Computed values

compound & symmetry & case & method & remark & result & experiment \\
\hline
indium bismuth sulfide (InBiS2) & #12 & - & LDA & - & N(E) within ~0.4 eV of E_F 0.144 states/eV per atom & - \\
Si2ClF5 & #107 & - & r2SCAN & - & average volume per atom 20.7 Å^3/atom & - \\
CaRe2O8 & P-3m1 & on the lattice of CaMn2O8 & rVV10 & - & wavenumber of the lowest-lying optical phonon at the Brillouin zone centre (negative if imaginary) 42.55 cm⁻¹ & - \\
sodium tantalum oxide (NaTaO2) & #194 & - & r2SCAN & without LO-TO splitting & highest optical phonon frequency at Γ 675 cm⁻¹ & - \\
calcium manganese phosphide (CaMn2P2) & #164 & -0.75% [0001] uniaxial strain & r2SCAN & without LO-TO splitting & highest optical phonon frequency at Γ 360 cm⁻¹ & - \\
GaIn4P2As3 & #44 & under biaxial strain of +3% in the (001) plane, other dimensions fixed & HSE06 & - & calculated minimum vertical band gap 0.449 eV; strain energy per atom 19.76 meV/atom; mean biaxial stress (tension positive) 3.772 GPa & - \\
orthorhombic CuGeO3 & - & - & CHGNet 0.3.0+D3(BJ) (machine-learned potential) & not the ground state & average volume per atom 11.8 Å^3/atom & volume = 11.98 Å³/atom (diffraction) \\
Hf2SSe3 & C2/m & - & r2SCAN+D3(BJ) & - & calculated band gap 0.88 eV & Hf2SSe3 (alloy, P-3m1): band gap = 1.35 eV (300 K, optical absorption edge) \\
intermetallic TiPt6Pd & #123 & - & r2SCAN+SOC & - & N(E) within ~0.2 eV of E_F 0.897 states/eV per atom & - \\
rhombohedral Al4C3 & - & -0.75% equibiaxial strain in (11-20) & PET-OMAD-S (machine-learned potential) & - & strain energy per atom 1.390 meV/atom; mean biaxial stress (tension positive) -2.567 GPa & - \\
Ga4SbP3 & #215 & - & PET-MAD-S 1.6 (machine-learned potential) & - & E_form -0.38 eV atom⁻¹ & - \\
Li2GeN2 & I4/mmm & - & PBEsol & - & average volume per atom 14.3 Å^3/atom & - \\